Computed values

According to PET-OMat-S (machine-learned potential), TaNiSi$_{2}$ (Pmn2$_{1}$) has a ΔH$_{f}$ of -0.33 eV atom⁻¹.
According to DFT-PBEsol, SnGeSi2O8 (Imm2) (+1.5% uniaxial strain along [010], other dimensions held) has an electron band mass of 0.29 m_0.
At the SevenNet-l3i5 (machine-learned potential) level, RuFe$_{2}$Pt (P4/mmm) (remark: doubtful: it relaxed to a cell whose proportions differ from the given one's by over 8%) shows a ΔH$_{f}$ of -0.07 eV atom⁻¹.
At the DFT (LDA) level, ordered In$_{0.6}$Ga$_{0.4}$P (I-4m2) (+1.2% uniaxial deformation along [100]) shows an electron band mass of 0.07 m_0.
At the PBE+D3(BJ) level, ordered InTe$_{0.375}$Se$_{0.375}$S$_{0.25}$ (Pm) (ε$_{biax}$ = +2% in the (001) plane) shows an atomic volume of 31.4 Å³/atom.
At the DFT-PBE level, CaCNi$_{3}$ (Pm-3m) shows a B$_{0}$ of 145 GPa.
Experimentally, Ta2O5 (phase not stated) at ambient pressure has a band gap of 3.9 eV. At the DFT-PBEsol level, Ta2O5 (Cmmm) (at 5 GPa) shows a calculated energy band gap of 2.14 eV.
At the DFT (LDA) level, PtTl$_{4}$ (Im-3m) (pressure: 3 GPa) shows a calculated energy band gap of 0.00 eV.
According to DFT-PBEsol, NiAuSi$_{4}$ (P4/mmm) (pressure: 3 GPa) (remark: doubtful) has a N(E) within ~0.2 eV of E$_{F}$ of 0.368 states/eV per atom.
At the DFT-PBEsol level, K$_{2}$AuF$_{4}$ (C2/m) (initialized in the P2/c phase) shows an energy difference ΔE with respect to the C2/m phase of -0.01 meV per atom.
According to DFT (r2SCAN), a sheet of HfTiS2Se2 (+0.8% biaxial strain in its plane) has a mean NN distance of 2.511 angstrom, a thickness between the outermost atoms of 3.088 angstrom, a d$_{min}$(Ti–first shell) of 2.454 angstrom and a longest Ti–X distance (X = first-shell neighbor) of 2.581 angstrom.
In experiments on Ge (Fd-3m), the volume is 22.63 Å³/atom (298 K, diffraction). At the GFN1-xTB (tight binding) level, Ge (Ia-3) shows an atomic volume of 22.6 Å³/atom.
At the DFT-PBE level, beta-PtAl (ε$_{biax}$ = -1.5% in the (001) plane) shows a N(E) within ~0.2 eV of E$_{F}$ of 0.347 states/eV per atom, an E(ε) − E(0) of 0.728 meV per atom and a mean in-plane stress (negative in compression) of -0.141 GPa.
At the DFT (r2SCAN) level, Nb2Ti3W3N8 (P3m1) (+2% biaxial strain in the (0001) plane) shows an atomic volume of 10.5 Å³/atom.
According to SevenNet-l3i5 (machine-learned potential), Co$_{2}$Ag$_{2}$AlP (P3m1) has a ΔH$_{f}$ of -0.14 eV atom⁻¹.
At the DFT (r2SCAN) level, ordered Hf$_{0.25}$Zr$_{0.75}$O$_{2}$ (Pmm2) (ε$_{biax}$ = +1.6% in the (100) plane) shows a calculated energy band gap of 4.65 eV.